Calculated properties

Co$_6$InO$_8$ (space group No. 225) by GGA-PBEsol => mean atomic volume 11.7 Å^3/atom
Hf$_3$Nb$_3$Ge$_2$Si (space group No. 189) by DFT-LDA => mean atomic volume 17.4 Å^3/atom
Ba$_5$MgTe$_5$S (space group No. 8) by GGA-PBEsol => mean atomic volume 37.9 Å^3/atom
SrAuIn (space group Pnma) by r²SCAN => mean atomic volume 26.3 Å^3/atom
MgCdTe$_2$ (space group No. 115) by GGA-PBEsol => mean atomic volume 33.8 Å^3/atom
MoWS$_4$ (space group No. 187) by rev-vdW-DF2 => mean atomic volume 17.9 Å^3/atom
CSe$_2$ (space group No. 136) by MACE-MPA-0+D3(BJ) (machine-learned potential) => mean atomic volume 29.3 Å^3/atom
Nb$_3$MoSe$_2$Te$_6$ (space group No. 156) by rev-vdW-DF2 => mean atomic volume 25.0 Å^3/atom
zeta-Ta$_4$C$_3$ (space group No. 166) by HSE => mean atomic volume 12.2 Å^3/atom
Ag$_2$CuSn$_2$ (space group No. 107) by r2SCAN+rVV10 => mean atomic volume 19.5 Å^3/atom
anti-CdCl2-type Cs$_2$O by PET-OMat-S (machine-learned potential) => mean atomic volume 36.5 Å^3/atom [measured: volume 33.10 Å³/atom (diffraction)]
PuPt (space group No. 221) by GGA-PBEsol => mean atomic volume 20.6 Å^3/atom
MnIr3Al2 (space group P-3m1), at 5 GPa by PET-OMat-S (machine-learned potential) => mean atomic volume 13.6 Å^3/atom
C$_3$H$_6$NSb (space group No. 15), at 1 GPa by r2SCAN+D3(BJ) => mean atomic volume 10.8 Å^3/atom [measured: C3H6NSb (C2/c) at ambient pressure: volume 12.48 Å³/atom (173 K, diffraction)]
BaCaPb (space group No. 62) by r²SCAN => mean atomic volume 38.9 Å^3/atom
BaSrNb$_4$O$_{12}$ (space group No. 10), -2.4% equibiaxial strain in (100) by GGA-PBEsol => mean atomic volume 13.2 Å^3/atom